Calculated properties

formula; space group; system; experiment; functional; remark; calculated band gap [eV]
C; Fd-3m; (111) surface, 10.3 Å film, hydrogen-capped; bulk C (diamond, Fd-3m): band gap 5.6 eV; HSE03; -; 3.33
FeCo; P21/m; (010) surface plane, 11.8 Å film; bulk FeCo (phase not stated): band gap 0 eV (metallic, no gap); AM05; -; 0.00
ordered Ga0.8Al0.2As; Imm2; (100) surface plane, 4.0 Å film; Ga0.8Al0.2As (alloy, F-43m): band gap 1.7 eV (film, host layers of quantum well solar cell); HSE06@PBE; -; 2.27
GaP; -; thin (110)-oriented layer, about 8 Å thick, with N for the outermost P; -; DFT-HSE06; -; 0.76
Ge9Sn2Si; Cm; -; -; PBEsol+SOC; -; 0.00
GaAl2PAs2; Imm2; (100) surface plane, 5.9 Å film; -; HSE06@PBE; -; 0.90
6R-PbI2; R-3m; sheet, 2 layers; PbI2 (P63mc): optical gap 2.58 eV (nanostructure, 3 layers, 3 nm, 4 K, exciton photoluminescence peak wavelength); DFT (LDA); -; 2.28
VCu3Se3S; R3m; -; -; B3LYP; doubtful: the run may have ended in a false, metastable or unconverged electronic or spin state; 2.11
ordered In0.5Ga0.5S0.375Se0.625; Pm; -; -; HSE06@PBE; -; 1.32
rock salt YSb; Fm-3m; (001) surface plane, 6.1 Å film; -; DFT-PBE; -; 0.00
VZr3Hf2N6; C2; -; -; DFT-HSE06; -; 0.00
ferroelectric LiNbO3; R3c; (11-20) surface, 7.7 Å film; bulk LiNbO3 (R3c): band gap 3.9 eV; HSE06@PBE; -; 4.75